crystal & space group & system & functional & remark & calculated VBM–CBM gap [eV] & measured \\
\hline
PbPTe$_3$ & R-3 & 2D sheet, 2 ML & HSE06@PBE & - & 1.5 & - \\
ordered NaCl$_{0.6}$Br$_{0.4}$ & C2/m & (100) face, 9.1 Å thick film & HSE06@PBE & - & 5.6 & - \\
HfZr & P-6m2 & (11-20) surface, 6.4 Å film & r²SCAN+rVV10 & - & 0.0 & - \\
ordered Sn$_{0.125}$Si$_{0.875}$ & Cmm2 & (010) face, slab thickness 19.0 Å, H-passivated & PW91 & - & 0.4 & - \\
ordered CoGe$_{0.5}$Si$_{0.5}$ & P2$_1$ & - & HSE & doubtful: the step to a band edge, which was taken from another method's bands, may not hold here & 0.0 & - \\
InAlAsSb & R3m & (11-20) face, 4.3 Å thick film & GGA-PBEsol & - & 1.5 & - \\
HfSiSe & P4/nmm & (100) surface, 7.1 Å film & HSE & doubtful: the step to a band edge, which was taken from another method's bands, may not hold here & 0.6 & - \\
ordered GaSe$_{0.5}$S$_{0.5}$ & P6$_3$mc & - & PBE+D3(BJ) & - & 1.2 & - \\
ordered WTe$_{1.5}$S$_{0.5}$ & Cm & 2D sheet, 1-layer-thick film & HSE06@PBE & - & 1.5 & - \\
SbAs$_3$P$_3$I$_3$ & - & 2D sheet & GGA-PBEsol & - & 0.0 & - \\
Hf$_2$ZrTiO$_8$ & I-4 & - & PBEsol0 & - & 5.8 & - \\
SnGe$_2$SeTe$_2$ & P3m1 & - & HSE & - & 0.5 & - \\
ordered Ta$_{0.5}$Nb$_{0.5}$B$_2$ & Immm & - & GGA-PBE & - & 0.0 & - \\
I-Cu2WS4 & I-42m & - & HSE & - & 2.2 & optical gap 2.1 eV (roughly, at an unstated temperature, by diffuse reflectance, on a powder) \\
GeS & R3m & - & HSE & - & 0.9 & GeS (phase not stated): band gap 1.65 eV (indirect, bulk) \\
MgZr$_2$O$_5$ & Cmcm & (001) face, 10.4 Å thick film & GGA-PBEsol & - & 3.8 & - \\
CuGaSTe & R3m & (11-20) face, 4.0 Å thick film & HSE & - & 2.6 & - \\
ordered Sn$_{0.5}$Ge$_{0.5}$Se & P2$_1$/m & 2D sheet, 2 ML & PBE0@PBE & - & 1.7 & - \\
Cu$_6$Zn & R-3m & (11-20) face, 6.4 Å thick film & WC & - & 0.0 & - \\
PbSb2O6-type SrSb$_2$O$_6$ & - & - & HSE & - & 4.3 & band gap 5.0 eV (powder, optical) \\
Ge$_2$Sn & P-3m1 & - & r²SCAN & - & 0.0 & - \\
AuTl$_2$ & I4/mcm & (101) face, 11.1 Å thick film & r²SCAN & - & 0.0 & bulk AuTl2 (CuAl2 type (C16), metastable, I4/mcm): band gap 0 eV (a metal, no gap) \\
Zn3CdTe2Se2 & Fmm2 & - & HSE & - & 1.6 & - \\
LaY & R3m & (11-20) face, 7.4 Å thick film & GGA-PBEsol & - & 0.0 & bulk LaY (phase not stated): band gap 0 eV (a metal, no gap) \\
HfZrO4 & Pmmn & - & HSE06@PBE & - & 6.3 & - \\
Al$_2$InGaO$_6$ & P-3m1 & (10-10) face, 10.9 Å thick film & HSE06@PBE & - & 3.4 & - \\
GaAlAsSb & P3m1 & (11-20) face, 8.4 Å thick film & HSEsol & - & 1.6 & - \\
VNbO4 & I41md & (110) surface, 7.0 Å film & HSE & - & 2.4 & - \\
BiSbTe$_3$ & R3m & - & HSE & - & 0.3 & - \\
ZrO$_2$ & Pnma & - & HSE & - & 6.0 & ZrO2 (phase not stated): band gap 5.8 eV \\
ordered Sn$_{0.5}$Ge$_{0.5}$O$_2$ & P2$_1$/m & - & HSE06@PBE & - & 3.1 & - \\
ordered LiCl$_{0.5}$I$_{0.5}$ & R-3m & (11-20) face, 6.0 Å thick film & HSE & - & 4.5 & - \\